Simulation summary

mBEEF predicts that Zr3GeO [#63] (remark: doubtful: it includes the strain energy of another functional's geometry) has an enthalpy of formation of -1.59 eV atom⁻¹.

optPBE-vdW gives Ca4Ir2Co2AlGa [C2] (remark: doubtful: it includes the strain energy of another functional's geometry) an enthalpy of formation of -0.42 eV atom⁻¹.

MS-PBEl gives SnWSSe3 [Pm] (remark: doubtful: it includes the strain energy of another functional's geometry) an enthalpy of formation of -0.22 eV atom⁻¹.

r2SCAN+rVV10 gives Y8Se3 [#166] an enthalpy of formation of -1.06 eV atom⁻¹.

RPA@r2SCAN predicts that Ta2NbB6 [#166] has an enthalpy of formation of -0.69 eV atom⁻¹.

PBEsol+SOC gives Hf2NbVN4 [P-1] (P-1 order with 80% unlike pairs) (remark: doubtful: it includes the strain energy of another functional's geometry) an enthalpy of formation of -1.52 eV atom⁻¹.

MACE-MPA-0 (machine-learned potential) gives Mn2Co3PtNi2 [Pmm2] an enthalpy of formation of -0.09 eV atom⁻¹.

GAM gives V3S2Te4 [P3m1] (remark: doubtful: it includes the strain energy of another functional's geometry) an enthalpy of formation of -0.08 eV atom⁻¹.

MACE-MPA-0 (machine-learned potential) gives cadmium orthogermanate [#139] an enthalpy of formation of -1.28 eV atom⁻¹.

LDA gives Ga3B3As4Sb2 [#156] (remark: doubtful: it includes the strain energy of another functional's geometry) an enthalpy of formation of 0.08 eV atom⁻¹.

r²SCAN predicts that Ni4SiGe [#31] has an enthalpy of formation of -0.39 eV atom⁻¹.

TPSS gives CaPtGa6 [#123] (remark: doubtful: it includes the strain energy of another functional's geometry) an enthalpy of formation of -0.46 eV atom⁻¹.

GGA-PBEsol predicts that CaGaSn4 [#71] has an enthalpy of formation of -0.27 eV atom⁻¹.

r²SCAN predicts that LuMn2B6 [#71] has an enthalpy of formation of -0.52 eV atom⁻¹.

OFR2 gives LaPd4Al3 [#166] (remark: doubtful: it includes the strain energy of another functional's geometry) an enthalpy of formation of -0.86 eV atom⁻¹.

r²SCAN gives manganese molybdate [#125] (remark: not the ground state) an enthalpy of formation of -2.12 eV atom⁻¹. Measurements on MnMoO4 (C2/m) find a formation enthalpy of -1190 kJ/mol (298 K, thermochemical tables).